First-principles data

Q: What does DFT (LDA) give for Ta2VMn (P2/m) (+1% biaxial strain in the (001) plane)?
A: The V/N is 14.5 A^3/atom.

Q: What does PET-OMAD-S (machine-learned potential) give for rhombohedral Mg2CdZn2O5 (R3m)?
A: The V/N is 12.6 A^3/atom.

Q: What does EAM (force field) give for orthorhombic WMo (Cmmm) (biaxial ε∥ = +4.5%, (010) plane)?
A: The V/N is 16.6 A^3/atom.

Task: estimate the MACE-MPA-0 (machine-learned potential) result for monoclinic Ta7NbC2N2 (Pm).
Answer: V/N 13.6 A^3/atom

Task: estimate the PET-OMAD-S+D3(BJ) (machine-learned potential) result for monoclinic Hg3S2Se (C2) (biaxial ε∥ = +2%, (001) plane).
Answer: V/N 22.7 A^3/atom

Task: estimate the rev-vdW-DF2 result for orthorhombic Ti2NbN3 (Pmmn).
Answer: V/N 9.9 A^3/atom

Q: What does DFT-PBE give for HfRuSi (F-43m)?
A: The V/N is 18.4 A^3/atom.

Q: What does rigid-ion Morse (force field) give for BaAl2SnO6 (R32) (at 3 GPa)?
A: The V/N is 10.9 A^3/atom.

Q: What does DFT-PBE give for B2 TiZn (CsCl-type input structure)?
A: The V/N is 15.6 A^3/atom.

Q: What does TPSS give for monoclinic SnSiO4 (Pc) (biaxial ε∥ = -1%, (001) plane)?
A: The V/N is 15.9 A^3/atom.

Q: What does DFT-r2SCAN give for Ga2AlSb3 (P3m1) (+2% biaxial strain in the (10-10) plane)?
A: The V/N is 29.9 A^3/atom.

Task: estimate the PBE+D3(BJ) result for tetragonal CuI (P4/nmm) (-1% [110] uniaxial strain).
Answer: V/N 25.4 A^3/atom
When unstrained CuI (F-43m) is measured, the volume is 29.08 Å³/atom (diffraction).

Q: What does MACE-MPA-0 (machine-learned potential) give for tetragonal HfO2?
A: The V/N is 11.3 A^3/atom.
In the lab, HfO2 (P21/c) shows a volume of 11.53 Å³/atom (diffraction).

Task: estimate the DFT-r2SCAN result for orthorhombic LaAg2 (Imma) (biaxial ε∥ = +3%, (010) plane).
Answer: V/N 24.8 A^3/atom

Task: estimate the rev-vdW-DF2 result for orthorhombic W3MoSe8 (Pmm2) (biaxial ε∥ = +1.5%, (010) plane).
Answer: V/N 21.1 A^3/atom

Q: What does PET-OMat-S (machine-learned potential) give for hexagonal SiSn (P63/mmc)?
A: The V/N is 23.3 A^3/atom.

Task: estimate the DFT-PBE result for orthorhombic RuIrCu6Al8 (Cmmm) (+1% [100] uniaxial strain).
Answer: V/N 13.5 A^3/atom

Task: estimate the DFT-PBEsol result for orthorhombic ZnIn2O4 (Pnma) (under an applied pressure of 3 GPa).
Answer: V/N 12.5 A^3/atom

Q: What does PW91 give for tetragonal NbMoRu6 (P4/mmm)?
A: The V/N is 14.6 A^3/atom.

Q: What does DFT-PBE give for monoclinic Al6AsP2Sb3 (Cm)?
A: The V/N is 25.7 A^3/atom.

Q: What does DFT-PBE give for orthorhombic PtAuCu2Zn4 (Pmmm)?
A: The V/N is 14.3 A^3/atom.

Q: What does SevenNet-l3i5 (machine-learned potential) give for tetragonal Ca2NbSnO6 (P4/mmm)?
A: The V/N is 13.5 A^3/atom.

Task: estimate the MACE-MPA-0 (machine-learned potential) result for cubic Mo4InS8 (F-43m).
Answer: V/N 19.0 A^3/atom

Q: What does DFT (LDA) give for tetragonal Ge3Si (P-4m2)?
A: The V/N is 21.2 A^3/atom.

Q: What does EAM (force field) give for trigonal PtCo5Pd2 (P3m1)?
A: The V/N is 12.7 A^3/atom.

Task: estimate the rSCAN result for orthorhombic Pt3HgO6 (Cmmm).
Answer: V/N 12.0 A^3/atom

Task: estimate the PET-OMAD-S (machine-learned potential) result for orthorhombic CsCu2Br3 (Cmcm) (under an applied pressure of 2 GPa).
Answer: V/N 25.3 A^3/atom
Experimentally, CsCu2Br3 (Cmcm) at ambient pressure has a volume of 29.52 Å³/atom (diffraction).

Q: What does PET-MAD-S 1.6+D3(BJ) (machine-learned potential) give for orthorhombic Mo2S3Te (Imm2)?
A: The V/N is 19.9 A^3/atom.

Task: estimate the GFN1-xTB (tight binding) result for GaAlPAs (Pmm2) (-1.6% uniaxial strain along [010]).
Answer: V/N 22.0 A^3/atom

Task: estimate the DFT-PBEsol result for monoclinic LuGa2AlO6 (Cm).
Answer: V/N 11.4 A^3/atom

Q: What does DFT-PBE give for CsCu3S2 (P-3m1) (-3% uniaxial strain along [1-100])?
A: The V/N is 28.4 A^3/atom.

Q: What does rVV10 give for AlB2-type CaSi2?
A: The V/N is 20.8 A^3/atom.
As measured, CaSi2 (P-3m1) has a volume of 22.25 Å³/atom (diffraction).